Simulation summary

Measurements on unstrained SnSe2 (P-3m1) find a smallest direct gap of 1.62 eV (optical measurement). We ran HSE06+D3(BJ) on CdI2-type SnSe$_{2}$ (biaxial ε$_{∥}$ = +3%, (0001) plane) and found that its theoretical direct band gap is 1.104 eV. We ran B1WC on BeLi$_{2}$SnS$_{4}$ (space group #82) and found that its theoretical direct band gap is 3.613 eV. Experimentally, CdSe (P63mc) at ambient pressure has a band gap of 1.8 eV (295 K). We ran r2SCAN on cadmoselite (CdSe) (at a pressure of 0.5 GPa) and found that its theoretical direct band gap is 1.110 eV. When OsSi4P4 (space group P1) (+1.5% uniaxial strain along [010]) is calculated with HSE06, the theoretical direct band gap is 2.638 eV. We ran sX-LDA on Pb$_{2}$MgSnTe$_{4}$ (space group #160) (biaxial ε$_{∥}$ = +2%, (11-20) plane) and found that its theoretical direct band gap is 0.911 eV. When Si7C (space group P-4m2) (+0.5% biaxial strain in the (001) plane) is calculated with HSE06 (remark: doubtful), the theoretical direct band gap is 0.333 eV. When RbAgSb$_{2}$S$_{4}$ (space group #5) is calculated with r²SCANh+SOC, the theoretical direct band gap is 1.856 eV. We ran HSE06 on Al$_{3}$As$_{2}$P (space group #156) and found that its theoretical direct band gap is 3.047 eV. When NaCd2AlS4 (space group I-42m) (on the lattice of NaMg2AlS4) is calculated with DSH, the theoretical direct band gap is 4.079 eV. When ordered Ga$_{0.25}$Al$_{0.75}$As$_{0.75}$Sb$_{0.25}$ (space group #156) (biaxial ε$_{∥}$ = -2.4%, (0001) plane) is calculated with r2SCAN, the theoretical direct band gap is 0.629 eV. We ran M05-2X on BaSrSi (space group F-43m) and found that its theoretical direct band gap is 2.157 eV. When HgIn$_{4}$As$_{4}$Se (space group #160) (in the HgIn$_{4}$As$_{4}$S lattice) is calculated with HSE06, the theoretical direct band gap is 0.387 eV. We ran optB86b-vdW on KGeO$_{6}$I (space group #149) and found that its theoretical direct band gap is 2.590 eV. When InAl3N4 (space group Pmm2) is calculated with HISS, the theoretical direct band gap is 4.268 eV. When ordered Cd$_{0.2}$Hg$_{0.6}$Zn$_{0.2}$S (space group #160) is calculated with PBEsol, the theoretical direct band gap is 0.198 eV. We ran r²SCAN+D3(BJ) on ordered AlTe$_{0.5}$Se$_{0.25}$S$_{0.25}$ (space group #160) and found that its theoretical direct band gap is 1.898 eV.